At the DFT (r2SCAN) level, a (10-11)-oriented LaLuO3 surface (R-3, no. 148) (9.6 Å film) shows a theoretical smallest direct gap of 3.299 eV. In experiments on LaLuO3 (Pnma), the optical gap is 5.6 eV (at an unstated temperature, on a single crystal).
According to GFN1-xTB (tight binding), Ti6O11Cl (Cm, no. 8) (far pair) has a theoretical widest gap near the Fermi level of 1.844 eV and a theoretical gap between filled and empty levels of 0.000 eV.
At the DFT (PBEsol) level, a (110)-oriented Y4HfN5 surface (I4/m, no. 87) (16.0 Å film) shows a surface energy of 1.85 J/m2.
According to rVV10, a nanosheet of MoVSeTe3 (C2/m, no. 12) (2 layers) has a cleavage energy of 0.49 J/m2.
According to r²SCAN+SOC, a neutral As interstitial (As(i)) in Sr2Cu4GeAs3 (P-4m2, no. 115) (30-atom cell, from the pure elements) (remark: doubtful: it includes the strain energy of another functional's geometry) has a formation energy of 2.91 eV.
According to r²SCAN+rVV10, a substitutional Co impurity at the Ir site (Co(Ir)) in LaIrAl2 (R3m, no. 160) (1 in 16) has a substitution energy of 1.80 eV.
According to HSEsol, a (100)-oriented CaIrCoSi2 surface (I-4m2, no. 119) (7.9 Å film) (remark: doubtful: it includes the strain energy of another functional's geometry) has a surface energy of 2.17 J/m2.
At the DFT (PBEsol) level, Zn2CdHgAs8 (C222, no. 21) shows a formation energy of -0.02 eV/atom.
According to DFT (r2SCAN), Pb2AlBiO6 (Fm-3m, no. 225) has a formation energy of -1.60 eV/atom.
According to hybrid DFT (HSE06), a (010)-oriented SrWO4 surface (Cmc21, no. 36) (14.5 Å film) has an ionization energy of 7.77 eV.
According to hybrid DFT (HSE06), the (11-20) surface of Hf2GaN (R3m) (9.5 Å film) has a density of states within about 0.2 eV of the Fermi level of 0.373 states/eV per atom.
At the DFT (r2SCAN) level, a substitutional Mg impurity at the Ag site (Mg(Ag)) (next to 12 Ag) in PtAg3 (P-6m2, no. 187) (3.7% Mg) shows a lattice constant a of 2.826 Å, a lattice constant c of 9.576 Å, a mean distance from the doped site to its 12 nearest neighbours of 2.863 Å and a change in volume per atom of -0.105 %.
According to HSE12s, the (010) surface of KHfO3 (C2/c) (11.4 Å film) has an ionization energy of 2.97 eV.
At the DFT (r2SCAN) level, CrPd3Pt (Cm) shows a bulk modulus of 184 GPa.
According to DFT (PBEsol), a (010)-oriented La2PtSi2 surface (C2/m, no. 12) (8.6 Å film) has a surface energy of 1.40 J/m2.
At the DFT (PBEsol) level, Fe2Co3Sb4 (Cm, no. 8) shows a net magnetic moment of 0.45 μB/atom.
According to hybrid DFT (HSE06), the (100) surface of RuCo2Cu (I-4m2) (7.0 Å film) has a net magnetic moment of 1.52 μB/atom.
According to DFT (r2SCAN), HfZr5Fe8In2 (C2/m, no. 12) has a formation energy of 0.06 eV/atom.
At the sX-LDA level, the (10-11) surface of SrAl2Ge2O8 (P-3) (11.9 Å film) shows a theoretical band gap of 3.32 eV.
At the PET-OMat-S (machine-learned potential) level, Au4Ag5 (I4/mmm, no. 139) shows an elastic constant C44 of 32.02 GPa, a Poisson's ratio (Hill average) of 0.402, a longitudinal speed of sound in a polycrystal of 3.168 km/s, a transverse speed of sound in a polycrystal of 1.282 km/s and an elastic Debye temperature of 165.5 K.
At the SOGGA level, La3GeSe2 (Immm, no. 71) shows a density of states within about 0.4 eV of the Fermi level of 0.384 states/eV per atom.
According to DFT (PBEsol), a substitutional Au impurity at the Zn site (Au(Zn)) (site 3 of 3) in Ag2CdZn3Ga2S8 (P1, no. 1) (1 in 6) has a theoretical widest gap near the Fermi level of 1.051 eV and a theoretical gap between filled and empty levels of 0.000 eV.
At the hybrid DFT (HSE06) level, a substitutional Ge impurity at the P site (Ge(P)) in Al3N2P (I-4m2, no. 119) (1 in 9) shows a theoretical gap between filled and empty levels of 0.000 eV.
According to DFT (r2SCAN), a (010)-oriented TaV2N surface (C2/m, no. 12) (4.4 Å film) has a theoretical band gap of 0.00 eV.